tetragonal VIr by HISS+SOC → lowest optical-branch frequency at the BZ center (negative for an imaginary mode) 181.4 cm^-1
tetragonal NaKCd2As2 in P4mm by PET-OMAD-S (machine-learned potential) → lowest optical-branch frequency at the BZ center (negative for an imaginary mode) 71.02 cm^-1
ε-InSe in P-6m2, -1.2% biaxial strain in the (0001) plane by r²SCAN+D3(BJ) → lowest optical-branch frequency at the BZ center (negative for an imaginary mode) 17.15 cm^-1, Tr(κ_L)/3 at 300 K 8.233 W/m-K, basal-plane (⊥ c) lattice thermal conductivity at T = 300 K 11.67 W/m-K, orientation-averaged phonon thermal conductivity at 300 K for isotopically pure material 8.413 W/m-K; vs observed: unstrained InSe (R3m): thermal conductivity = 8.5 W/(m K) (in the basal plane, 295 K, beam-offset time-domain thermoreflectance); unstrained InSe (γ, R3m): thermal conductivity = 10.42 W/(m K) (in the basal plane)
rhombohedral YNaOS in R-3m by HSE → lowest optical-branch frequency at the BZ center (negative for an imaginary mode) 107.9 cm^-1
hexagonal NbCoGe in P63mc by SevenNet-l3i5 (machine-learned potential) → lowest optical-branch frequency at the BZ center (negative for an imaginary mode) 115.8 cm^-1
CsAcTeSe in R3m, +1% uniaxial strain along [11-20], other dimensions held by GGA-PBEsol → lowest optical-branch frequency at the BZ center (negative for an imaginary mode) 45.64 cm^-1, ε_∞ (isotropic average) 5.508, static refractive index n(0) averaged over directions 2.347
Ca2PF in Pmmn, +2% biaxial strain in the (001) plane by GGA-PBEsol → lowest optical-branch frequency at the BZ center (negative for an imaginary mode) 89.86 cm^-1
L21 MnRh2Sb by optB86b-vdW → lowest optical-branch frequency at the BZ center (negative for an imaginary mode) 79.26 cm^-1
rutile SnO2 in P42/mnm, +3% biaxial strain in the (100) plane, other dimensions held by GGA-PBEsol → lowest optical-branch frequency at the BZ center (negative for an imaginary mode) 134.1 cm^-1
Ba2SrSO6 in Fm-3m by GGA-PBEsol → lowest optical-branch frequency at the BZ center (negative for an imaginary mode) 113.1 cm^-1, ε_∞ (isotropic average) 4.197, static refractive index n(0) averaged over directions 2.049, birefringence n_∥ − n_⊥ relative to the optic axis 0.000
tetragonal Cd3SnSe4 in I-42m, -1% uniaxial strain parallel to [100] by MACE-MPA-0 (machine-learned potential) → lowest optical-branch frequency at the BZ center (negative for an imaginary mode) 26.04 cm^-1
NbVAu2 in P4/mmm, +0.75% biaxial strain in the (110) plane by r²SCAN → lowest optical-branch frequency at the BZ center (negative for an imaginary mode) 74.45 cm^-1